1. EuCo4Sb3 in P4/mmm: GGA-PBEsol lowest zone-center optical phonon frequency (negative if imaginary) 67.01 cm-1
2. BSF in Amm2, #38: HSE06+BSE E_b^exc of the direct-exciton ground state 1.648 eV, photon energy of the first optically allowed exciton resonance 2.410 eV
3. Ti3Rh6Fe2Ir in C2/m, #12: GGA-PBEsol density of states within about 0.4 eV of the Fermi energy 0.971 states/eV per atom, spin polarization near E_F -17.82 %, largest on-site spin moment 2.310 Bohr magnetons
4. C3H7PO2 in P-1, #2: rVV10 V/N 10.1 Å³/atom
5. hawleyite (cadmium sulfide), uniaxial strain ∥ [110]: +3%: r²SCAN V/N 25.6 Å³/atom; vs expt.: unstrained CdS (F-43m): volume 24.81 Å³/atom (diffraction)
6. Ba2Zn2In in C2/c, #15: r2SCAN+SOC density of states within about 0.2 eV of the Fermi energy 0.675 states/eV per atom
7. Ta5Nb4 in Fmmm, #69: PET-OMAD-S (machine-learned potential) bulk modulus K 162 GPa
8. Mg2FePN4 in Fmm2, #42: HSE06 largest on-site spin moment 3.879 Bohr magnetons
9. Si3C4 in C2/m, #12: HSE06 electron effective mass m* 0.39 m_0
10. Mg2Zn3Se5 in Imm2, on the lattice of Mg2Zn3S5: r²SCAN directional harmonic mean hole mass ⟨1/m_h*⟩⁻¹ 0.392 m_0
11. WFeIr6 in P4/mmm, #123: GGA-PBEsol V/N 13.9 Å³/atom
12. layered lithium chromium oxide in R-3m, #166, uniaxial strain ∥ [0001]: -0.8%: r²SCAN (remark: not the ground state) V/N 8.7 Å³/atom; vs expt.: unstrained LiCrO2 (R-3m): volume 8.76 Å³/atom (diffraction)